| Compound | Symmetry | Case | Functional | Remark | Result | measured |
|---|---|---|---|---|---|---|
| GeBi<sub>4</sub>Te<sub>7</sub> | P-3m1 | uniaxially strained by -0.75% along [1-100] | GFN1-xTB (tight binding) | without LO-TO splitting | highest optical phonon frequency at Γ 195 1/cm | - |
| α-lithium nitride | - | - | DFT-PBE | - | atomic volume 11.1 Å3/atom | volume = 11.36 Å³/atom (diffraction) |
| HfSSe | P3m1 | - | optB88-vdW | - | bulk modulus K 39 GPa | - |
| YRu3GaBi | P-6m2 | - | DFT-PBEsol | - | atomic volume 18.5 Å3/atom | - |